First-principles data

[PBE0@PBE] CsK3I2Br2 (space group I4/mmm): calculated band gap = 5.5 eV
[MACE-MPA-0 (machine-learned potential)] Mg2Cd2S3Se (space group Cmmm), neutral missing Se atom (VSe), -1% equibiaxial strain parallel to (010) ({001} of the underlying tetragonal lattice), 32-atom simulation cell, pure elements as reservoirs: defect formation energy = 2.5 eV
[HSE06@PBE] alpha-cristobalite SiO2 (space group P41212), (001) surface, 5.1 Å film: calculated band gap = 5.3 eV; vs measured: bulk SiO2 (phase not stated): band gap = 9.0 eV (300 K)
[PBE] Fe2CoPd (space group P4/mmm), (110) surface, 7.6 Å film: net moment = 2.0 μB/atom
[PBEsol] rutile titanium(IV) oxide, (110) surface plane, film thickness 9.7 Å: electron affinity = 6.0 eV; vs measured: TiO2 (rutile, P42/mnm): electron affinity = 4 eV
[PBE+rVV10L] Pb5SnSe6 (lead tin selenide) (space group C2/m), (010) surface plane, film thickness 19.3 Å (remark: doubtful: it includes the strain energy of another functional's geometry): surface energy = 0.5 J/m2
[PBEsol] Ti-Ta-Nb-Al compound TiTaNbAl9 (space group Cm): energy of formation = -0.4 eV/atom
[PBE] TaWMo (space group I4mm), (110) surface, 11.2 Å film: work function = 4.6 eV
[HSEsol] Al2TeSe, sheet (remark: doubtful): ionization energy = 5.9 eV
[PET-OMat-S (machine-learned potential)] Fe2CoNi3 (space group C2): bulk modulus = 186 GPa
[LDA] TiSn2S3Se3 (space group P3m1), neutral missing Se atom (VSe) (site 3 of 3), pure-element reservoirs, 36-atom supercell (remark: doubtful: it includes the strain energy of another functional's geometry): defect formation energy = 1.3 eV
[SCAN] PbSn4Te5 (lead tin telluride) (space group I4/mmm), (110) surface plane, film thickness 12.9 Å: electron affinity = 3.6 eV
[MACE-MPA-0 (machine-learned potential)] Al2InGaO6 (aluminum indium gallium oxide) (space group R3): volume = 10 Å³/atom
[r2SCAN] Hf8C5 (hafnium carbide) (space group R-3m), substitutional Zr on the Hf site (ZrHf) (3-fold site), 12.5% Zr-doped (remark: doubtful): mean distance from the doped site to its 3 nearest neighbours = 2.298 Å
[SevenNet-0 (machine-learned potential)] TaWMo2S8 (tantalum tungsten molybdenum sulfide) (space group P3m1), neutral missing S atom (VS) (site 2 of 8), pure-element reservoirs, 36-atom supercell (remark: doubtful: it includes the strain energy of another functional's geometry): defect formation energy = 2.5 eV
[PET-MAD-S 1.6 (machine-learned potential)] Zr2CN (space group P-3m1), (10-10) surface plane, film thickness 8.4 Å: surface energy = 2.6 J/m2
[LDA] CoNi3Si8 (space group Pmmm): density of states within about 0.4 eV of the Fermi level = 0.207 states/eV per atom
[PBEsol] ScAl3O6 (space group R3), neutral Al vacancy (site 1 of 3), 40-atom cell: net spin moment of the cell = 3 μB, largest spin moment on one atom = 0.363 μB
[PBE] V-Co-Ni-Sn compound V2CoNi3Sn2 (space group Pn-3m): energy of formation = -0.1 eV/atom
[PBEsol] rutile-type ZrO2 (space group P42/mnm), Ge substituting for Zr, 1 in 8: substitution energy = 5.9 eV
[PBEsol] CSi2O6 (space group C2), neutral missing Si atom (VSi), pure-element reservoirs, 36-atom supercell: defect formation energy = 14.8 eV
[PBE] TaMoN2 (tantalum molybdenum nitride) (space group P-3m1), (10-10) surface plane, film thickness 7.5 Å: density of states within about 0.2 eV of the Fermi level = 0.433 states/eV per atom
[PBE+D3(BJ)] InGa3Se3S (space group P3m1), substitutional As on the Se site (AsSe) (site 1 of 3), 1 of 12 replaced: substitution energy = 1.5 eV
[PET-MAD-S 1.6 (machine-learned potential)] Zn4Se2STe (space group Pm): energy of formation = -0.8 eV/atom
[PBE+D3(BJ)] MoW3Te8 (molybdenum tungsten telluride) (space group Pm), neutral missing Te atom (VTe) (site 3 of 8), 24-atom simulation cell: density of states within about 0.4 eV of the Fermi level = 0.398 states/eV per atom
[PBE+D3(BJ)] In3PAs2 (space group P3m1), substitutional S on the P site (SP), 1 of 4 replaced (remark: doubtful: it includes the strain energy of another functional's geometry): substitution energy = -0.3 eV
[LDA] Rh-Cu-Al compound RhCuAl4 (space group I422): density of states within about 0.2 eV of the Fermi level = 0.404 states/eV per atom
[revTPSS] ZnCd2Se2Te (space group P3m1), neutral Zn on the Te site (ZnTe), pure-element reservoirs, 24-atom supercell (remark: doubtful: it includes the strain energy of another functional's geometry): defect formation energy = 3.5 eV
[MACE-MPA-0 (machine-learned potential)] Nb4C3N (space group P-6m2): elastic constant C44 = 50.40 GPa, Poisson's ratio (Hill average) = 0.371
[r²SCAN+D3(BJ)-ATM+SOC] CdI2-type titanium(IV) telluride, sheet, number of layers: 1: calculated band gap = 0.0 eV; vs measured: bulk TiTe2 (P-3m1): band gap = 0 eV (metallic, no gap)
[HSE06@PBE] Al4TeSeS2, neutral missing Te atom (VTe) in a sheet, 32-atom simulation cell (remark: doubtful): ionization energy = 5.7 eV
[PBEsol] Sc2Zn2InGaO8 (space group Cm) (remark: doubtful): hole mass (harmonic mean over directions) = 2.015 m_e